Computed values

MgGeSb2 [Pna21] by GGA-PBEsol -> m_e* 0.05 m₀
wurtzite mercury telluride [P63mc], (11-20) in-plane biaxial strain of +1.5%, no out-of-plane cell relaxation by LDA -> minimum optical phonon frequency ω_min at the Γ point (imaginary modes negative) 20.73 cm-1
MnB2 [P6/mmm], -1.5% biaxial strain in the (0001) plane by AM05 -> electronic DOS in a window of about ±0.4 eV centered on the Fermi energy 0.289 states/eV per atom, largest local magnetic moment (spin contribution) 2.082 μB, strain-induced change in total energy 6.696 meV/atom, average in-plane normal stress (+ tensile, − compressive) -9.365 GPa; vs measured: unstrained MnB2 (P6/mmm): ordered moment = 2.6 μB (powder, for Mn, neutron diffraction)
InAlP2 [P-4m2], -0.5% uniaxial strain along [110] by PET-OMAD-S+D3(BJ) (machine-learned potential) -> minimum optical phonon frequency ω_min at the Γ point (imaginary modes negative) 83.10 cm-1
Cs2Sn2Cl3Br3 [Pmm2], (001) in-plane biaxial strain of +2.4%, no out-of-plane cell relaxation by GGA-PBEsol -> m_e* 0.19 m₀
CsGeClI2 [Pmmm] by PET-OMAD-S (machine-learned potential) -> E_form -1.07 eV per atom
Co2Pd [P-6m2] by AM05 -> magnetic moment 1.28 μ_B/atom
NbSTe [R3m] by PBE+D3(BJ) -> mass density 6.470 g/cm^3, avg. NN distance r_NN 2.570 angstrom, lattice parameter along the a axis 3.459 angstrom, lattice constant c 18.76 angstrom, Nb-site bond length averaged over the 6 nearest neighbours 2.627 angstrom
ZrVSi [P4/nmm], +4.5% shear strain between [001] and [100] by GGA-PBEsol -> electronic DOS in a window of about ±0.2 eV centered on the Fermi energy 0.503 states/eV per atom
zinc telluride (ZnTe), -0.5% (001) biaxial strain by HSE06@PBE -> calculated minimum direct band gap 1.920 eV; vs measured: unstrained ZnTe (zinc blende, F-43m): band gap = 2.25 eV
tetragonal calcium titanate perovskite, ε_[100] = +2.25%, uniaxial by GGA-PBEsol -> strain-induced change in total energy 4.237 meV/atom, σ (uniaxial, tension positive) 5.438 GPa
RbAu4Ga6 [P-6m2] by vdW-DF -> electronic DOS in a window of about ±0.4 eV centered on the Fermi energy 0.307 states/eV per atom
Sc3Al2N5 [R-3m] by GGA-PBE -> m_e* 0.34 m₀
NbCoAl [Amm2], ε_[010] = +0.5%, uniaxial by GGA-PBE -> calculated bandgap 0.00 eV
molybdenum trioxide (MoO3) [Ama2] by PBE+D3(BJ) -> mass density 3.847 g/cm^3, avg. NN distance r_NN 1.754 angstrom, lattice parameter along the a axis 6.677 angstrom, b 9.336 angstrom, lattice constant c 3.987 angstrom, Mo-site bond length averaged over the 4 nearest neighbours 1.800 angstrom; vs measured: MoO3 (orthorhombic, Pnma): density = 4.692 g/cm³
Mg3ZnO4 [P4/mmm], ε_[001] = -3%, uniaxial by HSE06@PBE -> calculated minimum direct band gap 5.812 eV